Computed values

r2SCAN predicts that Hf5MgN6 in C2/m has a formation energy of -1.8 eV per atom.
r2SCAN gives the (11-3) surface of Ti3Sc2Si4 in P21/c a work function of 3.8 eV.
r2SCAN predicts that a neutral Cd vacancy in Cd4ZnTe5 in R3m has a change of the net moment by a vacancy of 0.00 μB.
As measured, GaPtMn (P63/mmc) has a saturation moment per atom of 1.05 μB (Ni2In type, powder, magnetometry). r2SCAN gives Ni2In-type GaPtMn a largest atomic moment of 4.04 μB, a magnetisation of 1.05 T, a size of the spin polarisation at Fermi level of 2 % and a lead of parallel spins over the best other order of 8 meV per magnetic atom.